Compound  Space group  Theory  Remark  Bulk elastic modulus [GPa]  lab value
Mo3SeS3Te2  Cm  r2SCAN+rVV10  -  51  -
AlRu4Hf3  Pmmm  MACE-MPA-0 (machine-learned potential)  -  212  -
SnCdKRb  Amm2  r2SCAN  -  15  -
Sn2In3RhSr3  P-62m  PBEsol  -  50  -
Ag7In3  C2/m  PET-OMat-S (machine-learned potential)  -  69  -
Pd3Zr3GeSi2  Imm2  SevenNet-l3i5 (machine-learned potential)  -  131  -
Ba3LaAg4  P4/mmm  PBEsol  -  32  -
AuCu2Mg  F222  r2SCAN  -  119  -
Cu2PdNi5Mn4  I4mm  MACE-MPA-0 (machine-learned potential)  -  153  -
Fe2AgAl3  P4/mmm  MACE-MPA-0 (machine-learned potential)  -  133  -
V2Nb2CN3  P3m1  SevenNet-l3i5 (machine-learned potential)  -  315  -
SnRhZrLi  F-43m  PBEsol  -  137  -
CaBiO2I  Cmcm  SevenNet-l3i5 (machine-learned potential)  -  37  -
Ba2Ca2Sn2AsP3  Cm  MACE-MPA-0 (machine-learned potential)  -  39  -
Ni5Co5Cu  Cm  EAM (force field)  -  176  -
Sn2Ag3AuNi6  P3m1  PET-OMat-S (machine-learned potential)  -  116  -
W11NbTa4  P-4m2  PET-MAD-S 1.6 (machine-learned potential)  -  204  -
Zn4HgS3Te2  Cm  Stillinger-Weber (force field)  -  85  -
GaAl3La4O12  P-1  MACE-MPA-0 (machine-learned potential)  doubtful: the cell is unstable against strain in DFT  186  -
HgMgSi2P4  I-4  PET-OMAD-S+D3(BJ) (machine-learned potential)  -  85  -
CdSnZnO3  P21/m  PBEsol  -  74  -
Pd10ZnAg  C2/m  r2SCAN  -  172  -
hexagonal La2O3  -  PBEsol  -  124  bulk modulus 113 GPa (powder, high-pressure equation of state)
Pd6Sc3Lu2Y  Immm  PBEsol  -  115  -
Hg2Cd3Zn5Se2Te8  Pm  PET-OMat-S (machine-learned potential)  -  39  -
PtLa2Ba  R-3m  PET-MAD-S 1.6 (machine-learned potential)  -  20  -
TaTi3Mo2Pt2  I4mm  PBEsol  -  214  -
ZnAgPS4  I-4  WC  -  38  -
Rh3Ni7  C2/m  PBEsol  -  233  -
SnPtRuSc  I-4m2  PET-OMat-S (machine-learned potential)  -  159  -
AgPtZr4  P4/mmm  PET-MAD-S 1.6 (machine-learned potential)  -  103  -
Al2CuPtRu2  Cmmm  PBEsol  -  224  -